formula, space group, case, method, remark, result, lab value
TiAu, -, "(110) film, about 7 Å thick, with Pt for the outermost Au", r²SCAN, -, mean density of states in a window of roughly ±0.2 eV centred on EF 0.918 states/eV per atom; spin polarization near EF 33.06 %; largest on-site spin moment 0.745 μ_B, -
Ru2PSb, #31, -, PBE, -, volume 15.9 Å3/atom, -
SnSi7C8, #8, "neutral vacancy on the C sublattice (site 8 of 8), 32 atoms per supercell", r²SCAN, doubtful, calculated E_LUMO − E_HOMO 0.145 eV, -
Bi4Sb2STe8, #12, "nanosheet, 1 monolayer", rVV10, -, electron affinity (EA) 4.68 eV, -
Ca2PbO4, #55, "neutral vacancy on the Pb sublattice, 28 atoms per supercell", SCAN, -, total magnetic moment per cell 4 μ_B; largest on-site spin moment 0.696 μ_B, -
(10-11)-oriented Sn4As3 surface, #166, thickness t = 3.5 Å, PBE+D3(BJ), -, surface energy per unit area 0.72 J/m², -
As2Te3, -, "S-for-As substitution (3-fold site) in a sheet, 8.33% S doping", AM05, -, E_vac − EF 4.46 eV, -
GeSe2, P-3m1, -, PBE, doubtful: it includes the strain energy of another functional's geometry, formation energy from the elements -0.13 eV atom⁻¹, "GeSe2 (phase not stated): formation enthalpy -93.2 kJ/mol (single crystal, 298.15 K, mean of two discrepant calorimetric methods, uncertainty 12 kJ/mol, fluorine combustion)"
SiGeO4, I41md, "(110) surface, 4.3 Å film", PBE, -, E_vac − E_VBM 8.90 eV, -
ZrCuSiP, #129, -, PBE+rVV10L, -, mean density of states in a window of roughly ±0.2 eV centred on EF 0.166 states/eV per atom, -
(100)-oriented Al5PAs4 surface, #119, thickness t = 4.0 Å, HSE06, -, E_vac − E_VBM 6.12 eV, -
corundum-type In2O3, -, -, PBEsol, -, volume 12.8 Å3/atom, volume 12.61 Å³/atom (diffraction)